DFT results

Cr3Al4 (space group I4/mmm, no. 139) (biaxial ε_∥ = -1.6%, (001) plane) was studied in DFT (PBEsol), where its density of states within about 0.2 eV of the Fermi level equals 0.482 states/eV per atom, its spin polarisation near the Fermi level equals -10.45 %, its largest spin moment on one atom equals 1.839 μB, its magnetocrystalline anisotropy (positive for an easy axis) equals 0.023 meV/atom, its magnetocrystalline anisotropy per volume (positive for an easy axis) equals 0.277 MJ/m³ and its orbital moment of the most magnetic element equals 0.001 μB.
Within r2SCAN meta-GGA, Y2SeO6 (space group I-42m, no. 121) (biaxial ε_∥ = -3%, (110) plane) is found to have a volume of 13.0 Å³/atom.
C3H6N6O5 (space group P21/c) was studied in rVV10 (remark: without LO-TO splitting), where its top optical phonon equals 3483 cm-1.
Within PBEsol+SOC, rock-salt InP (space group Fm-3m) (+1.6% uniaxial strain along [110]) is found to have a density of states within about 0.2 eV of the Fermi level of 0.547 states/eV per atom and a mean Fermi velocity of 7.281 10⁵ m/s.
Ba4PtSI2 (space group P2/m, no. 10) was studied in MACE-MPA-0 (machine-learned potential), where its shear modulus (Hill average) equals 10.79 GPa, its Young's modulus (Hill average) equals 27.54 GPa, its Poisson's ratio (Hill average) equals 0.276, its longitudinal speed of sound in a polycrystal equals 2.544 km/s, its transverse speed of sound in a polycrystal equals 1.416 km/s and its elastic Debye temperature equals 137.6 K.
Within DFT-LDA, W3MoGe2Si6 (space group Pm, no. 6) (+3% [010] uniaxial strain) is found to have a density of states within about 0.4 eV of the Fermi level of 0.167 states/eV per atom.
Within MACE-MPA-0 (machine-learned potential), La2Ir4Si4ON (space group P4/mmm) is found to have an energy of formation of -1.35 eV/atom.
Within MACE-MPA-0 (machine-learned potential), Cu3AgO4 (space group P2, no. 3) is found to have a transverse speed of sound in a polycrystal of 1.730 km/s and an elastic Debye temperature of 255.4 K.
sodium carbide (space group Fm-3m, no. 225) was studied in DFT-LDA, where its energy of formation equals 2.59 eV/atom. Experiment gives Na2C2 (I41/acd) a formation enthalpy of 17.18 kJ/mol (298 K).
GdPdSn (space group P-62m, no. 189) was studied in MACE-MPA-0 (machine-learned potential), where its elastic constant C44 equals 48.55 GPa, its Poisson's ratio (Hill average) equals 0.331, its longitudinal speed of sound in a polycrystal equals 3.898 km/s, its transverse speed of sound in a polycrystal equals 1.957 km/s and its elastic Debye temperature equals 230.6 K.
MgAg2SiOSe3 (space group Cm, no. 8) was studied in WC, where its density of states within about 0.2 eV of the Fermi level equals 0.059 states/eV per atom.
Within HSE06 hybrid DFT, dicalcium manganate (space group I4/mmm, no. 139) (using the Ca2TaO4 cell parameters) is found to have a largest spin moment on one atom of 2.807 μB. In the lab, unstrained Ca2MnO4 (tetragonal, I4/mmm) shows an ordered moment of 2 μB (for Mn, 4.2 K).
Nb3W5 (space group Im-3m, no. 229) (biaxial ε_∥ = -1.2%, (001) plane) was studied in r2SCAN meta-GGA, where its volume equals 16.3 Å³/atom.
CaBiSe2Br (space group C2/m) was studied in MACE-MPA-0 (machine-learned potential), where its lowest optical phonon at the zone centre (negative if imaginary) equals 19.97 cm⁻¹.
AlB2-type yttrium disilicide was studied in r²SCAN-L, where its energy of formation equals -0.48 eV/atom.
Cs2TeCl4I2 (space group I4/m, no. 87) was studied in HSE06 hybrid DFT, where its calculated smallest direct gap equals 2.785 eV and its hole mass (harmonic mean over directions) equals 1.522 m_e.
epsilon-bismuth oxide (biaxial ε_∥ = -3.6%, (001) plane) was studied in r2SCAN meta-GGA, where its mean electron mass equals 0.50 m_e.
C7H6N4Se (space group P-1, no. 2) was studied in r²SCAN+D3(BJ) (remark: doubtful), where its hole mass (harmonic mean over directions) equals 2.394 m_e.
Within v2-sregTM, WRhNi2 (space group P4/mmm, no. 123) (using the TaRhNi2 cell parameters) is found to have a density of states within about 0.2 eV of the Fermi level of 1.107 states/eV per atom, a mean Fermi velocity of 2.404 10⁵ m/s, a spin polarisation near the Fermi level of 15.20 % and a largest spin moment on one atom of 0.347 μB.
Within r2SCAN meta-GGA, CoGaGe (space group Pnma) is found to have an energy of formation of -0.10 eV/atom.
sodium thiophosphate (space group Pmn2_1, no. 31) was studied in DFT (PBEsol) (remark: doubtful), where its hole mass (harmonic mean over directions) equals 2.333 m_e.
Within r2SCAN meta-GGA, Sc2Ni4AlSi3 (space group P-4m2, no. 115) is found to have a lattice constant a of 3.809 Å, a lattice constant c of 9.592 Å, a density of 5.202 g/cm³, a mean distance to the nearest neighbour of 2.383 Å, a shortest distance from Si to its first shell of neighbours of 2.199 Å and a longest distance from Si to its first shell of neighbours of 2.329 Å.
MgLa2Cu3Al4 (space group P-4m2, no. 115) was studied in r2SCAN meta-GGA, where its density of states within about 0.2 eV of the Fermi level equals 0.627 states/eV per atom.
SrB2PtO6 (space group R-3) (-1.2% biaxial strain in the (0001) plane) was studied in HSE06 hybrid DFT, where its mean electron mass equals 1.85 m_e.
Within SevenNet-0 (machine-learned potential), MgTaCo6 (space group P4/mmm) is found to have a lowest optical phonon at the zone centre (negative if imaginary) of 107.1 cm⁻¹.
Within r²SCAN+D3(BJ)-ATM+SOC, C12H10As2Te2 (space group P1, no. 1) is found to have a volume of 13.8 Å³/atom.
In2SnTe (space group I-42d, no. 122) was studied in DFT (PBEsol), where its energy of formation equals -0.10 eV/atom.
lead sulfite (space group P2_1/m, no. 11) (+2.4% shear, axes [010] and [100]) was studied in LAK, where its hole mass (harmonic mean over directions) equals 2.921 m_e, its energy relative to the unstrained cell equals 0.797 meV/atom and its shear stress equals 0.717 GPa.
Within SCAN, Cd2GaBiO6 (space group R3, no. 146) is found to have a calculated band gap of 0.50 eV.
massicot (lead(II) oxide) (biaxial ε_∥ = +3.6%, (100) plane) was studied in DD-RSH-CAM, where its calculated smallest direct gap equals 3.659 eV. Experimentally, unstrained PbO (P4/nmm) has a smallest direct gap of 2.84 eV (300 K, optical absorption).
Within DFT (PBEsol), Ni2CuSe6 (space group C2/m, no. 12) is found to have a bulk modulus of 71 GPa.
Within DFT (PBEsol), delafossite CuInO2 (space group R-3m) (+2.25% shear strain between [0001] and [11-20]) is found to have a calculated band gap of 0.37 eV.